Calculated properties

Task: estimate the r2SCAN meta-GGA result for CaGaGeH [P3m1].
Answer: cell volume per atom 17 Å³ per atom
Measurements on it find a volume of 17.90 Å³/atom (diffraction).